| crystal | symmetry | system | method | remark | calculated band gap [eV] | measured |
|---|---|---|---|---|---|---|
| (001) orthorhombic Ti₂NbSi₆ surface | #21 | 19.7 Å film | DFT-PBEsol | - | 0.00 | - |
| NbMo8 | I4/mmm | - | DFT-r2SCAN | - | 0.00 | - |
| Ta2VFe | P4/mmm | - | PBEsol+DMFT | - | 0.00 | - |
| (110) tetragonal MnCu₃Al₄ surface | #123 | 6.2 Å film | DFT-HSE06 | - | 0.00 | - |
| (001) monoclinic LaSeO₃F surface | #11 | 13.4 Å film | DFT-HSE06 | - | 5.25 | - |
| tetragonal Sc₃Pd₂Cu | #123 | - | DFT-HSE06 | - | 0.00 | - |
| rhombohedral ordered In₀.₈Ga₀.₂As | #160 | - | LAK | - | 0.38 | In0.8Ga0.2As (alloy, zinc blende, F-43m): band gap 0.55 eV (film, 77 K, photoluminescence) |
| MgPd2Sb | Fm-3m | (110) surface, 6.8 Å film | DFT (LDA) | - | 0.00 | - |
| MgYAuCu | - | slab cut parallel to the (110) plane, about 7 Å thick, with Pd for the outermost Au | HISS+SOC | - | 0.00 | - |
| (112̄0) hexagonal CrRu₃ surface | #187 | 4.0 Å film | DFT-HSE06 | - | 0.00 | - |
| (110) orthorhombic Ti₃SiO surface | #63 | 6.0 Å film | DFT-HSE06 | - | 0.00 | - |
| (001) monoclinic Hf₂RuAu₆ surface | #12 | 18.5 Å film | DFT-PBEsol | - | 0.00 | - |
| tetragonal Y₂ScZn | #99 | - | HISS | - | 0.00 | - |
| CrZn7Ir | Imm2 | - | DFT (LDA) | - | 0.00 | - |
| (101̄0) hexagonal LaPtPdIn surface | #186 | 12.0 Å film | r²SCAN+SOC | - | 0.00 | - |
| Sc₂ZrIn | - | slab cut parallel to the (100) plane, about 13 Å thick ({110} on the underlying tetragonal axes) | DFT-PBEsol | - | 0.00 | - |
| MgPt8 | I4/mmm | - | HISS | - | 0.00 | - |
| triclinic Ta₂NbB₄ | #1 | - | HSE03+SOC | - | 0.00 | - |
| orthorhombic Ti₄Cu₃Ag₃ | #38 | - | DFT-HSE06 | not the ground state | 0.00 | - |
| (100) tetragonal Y₄SiSe₃ surface | #139 | 5.7 Å film | DFT-HSE06 | - | 0.00 | - |
| triclinic ordered Cs₀.₅Rb₀.₅Hg | #2 | - | DFT-HSE06 | - | 0.00 | - |
| (100) tetragonal ordered Ga₀.₆Al₀.₄As surface | #119 | 4.0 Å film | DFT-PBEsol | - | 1.61 | Ga0.6Al0.4As (alloy, F-43m): band gap 1.92 eV (film, 296 K, band-edge photoluminescence peak energy, composition by AES) |
| (010) monoclinic Ag₂HgSnS₃Te surface | #8 | 16.3 Å film | HISS | - | 1.87 | - |
| tetragonal RhPt₂Ni₂Al₅ | #123 | - | r²SCAN+rVV10 | - | 0.00 | - |
| (101̄0) hexagonal La₆RhSn₂ surface | #189 | 7.3 Å film | DFT-HSE06 | - | 0.00 | - |
| (101̄1) D019 WIr₃ surface | #194 | 9.7 Å film | DFT-HSE06 | - | 0.00 | - |
| (100) tetragonal CaYSe₂F surface | #129 | 5.9 Å film | BEEF-vdW | doubtful: so small a gap may close between the k-points | 0.08 | - |
| ReFeP | - | slab cut parallel to the (010) plane, about 8 Å thick, with Ru for the outermost Fe | PBEsol+DMFT | - | 0.00 | - |
| (010) monoclinic Cs₂In₂As₂O surface | #12 | 8.7 Å film | AM05 | - | 0.94 | - |
| cubic La₄AsN₃ | #221 | - | DFT-PBEsol | - | 0.00 | - |
| (110) monoclinic Ba₂Ta₂O₇ surface | #12 | 12.4 Å film | DFT-HSE06 | - | 5.40 | - |
| alpha-GaBr2 | Pnna | (001) surface, 10.0 Å film | DFT-r2SCAN | - | 3.62 | - |